Within r2SCAN, In4Al3P6Sb in Cm (+4.5% shear strain between [001] and [010]) (remark: without LO-TO splitting) is found to have a top optical phonon of 430 cm⁻¹.
Within PBEsol, D019 Fe3Sn in P63/mmc (+2.4% biaxial strain in the (0001) plane, other dimensions held) (remark: without LO-TO splitting) is found to have a top optical phonon of 247 cm⁻¹.
Within HISS, Pt3Hg2 in P-3m1 (remark: without LO-TO splitting) is found to have a top optical phonon of 166 cm⁻¹.
orthorhombic ordered In₀.₈Al₀.₂P₀.₆Sb₀.₄ in Imm2 was studied in r2SCAN (remark: without LO-TO splitting), where its top optical phonon equals 364 cm⁻¹.
wurtzite zinc telluride (+2.25% shear, axes [0001] and [11̄00]) was studied in PBEsol (remark: without LO-TO splitting), where its top optical phonon equals 184 cm⁻¹. As measured, unstrained ZnTe (zinc blende, F-43m) has a highest zone-centre phonon of 177 cm⁻¹ (single crystal, 300 K, off-resonance Raman).
Within PET-OMAD-S (machine-learned potential), rocksalt cadmium oxide (-1.6% biaxial strain parallel to (001)) (remark: without LO-TO splitting) is found to have a top optical phonon of 305 cm⁻¹. As measured, unstrained CdO (rocksalt, Fm-3m) has a highest zone-centre phonon of 262 cm⁻¹ (infrared measurements).
trigonal Cs1 Te2 Y1 in P3̄m1 was studied in PBEsol (remark: without LO-TO splitting), where its top optical phonon equals 179 cm⁻¹.
Within PBEsol, monoclinic Ag2 Cd1 Ge1 Se2 Te2 in C2 (remark: without LO-TO splitting) is found to have a top optical phonon of 248 cm⁻¹.
cubic Ir1 Mo1 Nb1 Ti1 in F4̄3m was studied in HSE06 (remark: without LO-TO splitting), where its top optical phonon equals 257 cm⁻¹.
Within PET-MAD-S 1.6 (machine-learned potential), cubic ordered RbMg₀.₅Hg₀.₅F₃ in Fm3̄m (remark: without LO-TO splitting) is found to have a top optical phonon of 496 cm⁻¹.
Within r2SCAN, cubic perovskite CsYbCl₃ in Pm3̄m (remark: without LO-TO splitting) is found to have a top optical phonon of 236 cm⁻¹.
Within r2SCAN, tetragonal Ca1 La1 Ru2 Sn2 in P4mm (+1.5% biaxial strain parallel to (001)) (remark: without LO-TO splitting) is found to have a top optical phonon of 204 cm⁻¹.
triclinic ordered YAl₀.₅In₀.₅Cl₄ in P1̄ was studied in rVV10 (remark: without LO-TO splitting), where its top optical phonon equals 260 cm⁻¹.
Within PBEsol, hexagonal ordered Si₀.₅Ge₀.₅ in P6̄m2 (remark: without LO-TO splitting) is found to have a top optical phonon of 463 cm⁻¹. Experiment gives Si0.5Ge0.5 (diamond-type random alloy, Fd-3m) a highest zone-centre phonon of 490 cm⁻¹ (film, 300 K, Raman scattering).
orthorhombic Fe3 Mn2 Pt1 in Cmmm was studied in MACE-MPA-0 (machine-learned potential) (remark: without LO-TO splitting), where its top optical phonon equals 222 cm⁻¹.
hexagonal Mo1 Ni2 in P6/mmm was studied in PET-OMAD-S (machine-learned potential) (remark: without LO-TO splitting), where its top optical phonon equals 315 cm⁻¹.